At the r2SCAN+rVV10 level, Li2PdBr5 (Cmcm) shows a unscreened plasma energy of free electrons of 2.37 eV, a least unscreened plasma energy over polarisations of 0.16 eV, a lowest plasmon of 2.40 eV, an interband onset of 0.49 eV, a width of clear window above plasmon of 0.00 eV and a sunlight absorbed by an opaque piece of 63 %.
Experiment gives CuS (P63/mmc) a plasma energy of 4.5 eV (nanostructure, Drude fit). According to DFT-r2SCAN, CuS (F-43m) has a unscreened plasma energy of free electrons of 5.88 eV, a lowest plasmon of 2.50 eV, a width of clear window above plasmon of 0.09 eV, a plasmonic quality −ε1/ε2 at 633 nm of 5.3, a sunlight absorbed by an opaque piece of 24 % and a daylight through a 10 nm film of 88 %.
According to DFT-r2SCAN, Mg2Rh2Si (P4/mbm) has a unscreened plasma energy of free electrons of 4.90 eV, a least unscreened plasma energy over polarisations of 3.78 eV, a lowest plasmon of 9.22 eV, a sunlight absorbed by an opaque piece of 47 %, a daylight through a 10 nm film of 31 % and a width of hyperbolic range of 0.51 eV.
At the DFT-r2SCAN level, Nb4Au2CN (P-3m1) shows a unscreened plasma energy of free electrons of 4.48 eV, a least unscreened plasma energy over polarisations of 3.94 eV, a lowest plasmon of 15.78 eV, a sunlight absorbed by an opaque piece of 42 %, a daylight through a 10 nm film of 19 % and a width of hyperbolic range of 0.00 eV.
According to DFT-r2SCAN, Ca2Au3 (Immm) has a unscreened plasma energy of free electrons of 5.18 eV, a least unscreened plasma energy over polarisations of 4.59 eV, a lowest plasmon of 8.18 eV, a plasmonic quality −ε1/ε2 at 633 nm of 0.94, a sunlight absorbed by an opaque piece of 36 % and a daylight through a 10 nm film of 46 %.
At the DFT-r2SCAN level, Ag2Ga4Al (R-3m) shows a unscreened plasma energy of free electrons of 7.75 eV, a least unscreened plasma energy over polarisations of 5.71 eV, a lowest plasmon of 12.58 eV, a plasmonic quality −ε1/ε2 at 633 nm of 0.92, a sunlight absorbed by an opaque piece of 17 % and a daylight through a 10 nm film of 12 %.
At the DFT-r2SCAN level, CaRh2As2 (I4/mmm) shows a unscreened plasma energy of free electrons of 3.09 eV, a least unscreened plasma energy over polarisations of 2.68 eV, a lowest plasmon of 15.58 eV, a sunlight absorbed by an opaque piece of 46 %, a daylight through a 10 nm film of 31 % and a width of hyperbolic range of 0.00 eV.
At the DFT-r2SCAN level, LuFeC2 (Amm2) shows a unscreened plasma energy of free electrons of 3.38 eV, a least unscreened plasma energy over polarisations of 2.58 eV, a lowest plasmon of 17.97 eV, a sunlight absorbed by an opaque piece of 57 %, a daylight through a 10 nm film of 35 % and a width of hyperbolic range of 0.00 eV.
At the r2SCAN+rVV10 level, Y2BiS (R-3m) shows a unscreened plasma energy of free electrons of 3.71 eV, a least unscreened plasma energy over polarisations of 3.12 eV, a lowest plasmon of 15.71 eV, an interband onset of 0.44 eV, a sunlight absorbed by an opaque piece of 58 % and a daylight through a 10 nm film of 45 %.
According to DFT-r2SCAN, Y2Sc3Se6 (C2/m) has a unscreened plasma energy of free electrons of 3.94 eV, a least unscreened plasma energy over polarisations of 3.59 eV, a lowest plasmon of 17.75 eV, a sunlight absorbed by an opaque piece of 59 %, a daylight through a 10 nm film of 85 % and a width of hyperbolic range of 0.00 eV.
At the DFT-r2SCAN level, MgNiAl9 (P63/mmc) shows a unscreened plasma energy of free electrons of 5.37 eV, a least unscreened plasma energy over polarisations of 5.21 eV, a lowest plasmon of 15.53 eV, a plasmonic quality −ε1/ε2 at 633 nm of 0.46, a sunlight absorbed by an opaque piece of 25 % and a daylight through a 10 nm film of 10 %.
According to DFT-r2SCAN, CaY4In5 (P4/mmm) has a unscreened plasma energy of free electrons of 3.63 eV, a least unscreened plasma energy over polarisations of 3.04 eV, a lowest plasmon of 12.26 eV, a plasmonic quality −ε1/ε2 at 633 nm of 0.16, a sunlight absorbed by an opaque piece of 39 % and a daylight through a 10 nm film of 19 %.